Calculated properties

Crystal, Space group, System, Functional, Calculated bandgap [eV], measured
AlPO4, P21, +2.4% biaxial strain in the (001) plane, r2SCAN+D3(BJ)-ATM, 6.26, unstrained AlPO4 (phase not stated): optical gap = 8.1 eV
Ir2ZnGa, P4/mmm, -, HISS+SOC, 0.00, -
Mg3STe2, P-3m1, "biaxial ε∥ = +2%, (10-10) plane", DD-r2SCANH, 1.40, -
Sc2CuAgSe4, I-42m, "uniaxial ε_[001] = +1.5%, ε⊥ = 0", PBEsol, 1.27, -
PtHf2S5Se, P3m1, under uniaxial strain of -1% in the [1-100] direction, rVV10, 0.47, -
BaSrPb4Te6, C2/m, -, HSE06, 1.82, -
Pt4Rh3Ru, P4/mmm, -, AM05, 0.00, -
α-quartz SiO2, -, -, GW (G0W0 from PBEsol), 8.83, "band gap = 9.0 eV (quartz, approximate)"
MgZn3, P63/mmc, -, HSE06, 0.00, -
V2HfSrO8, C2/m, under uniaxial strain of -1.5% in the [001] direction, PBEsol, 3.03, -
cubic BaF2, Fm-3m, -, HLE17, 8.88, band gap = 10.5 eV
rock-salt SrO, -, -, PBEsol, 3.15, band gap = 5.7 eV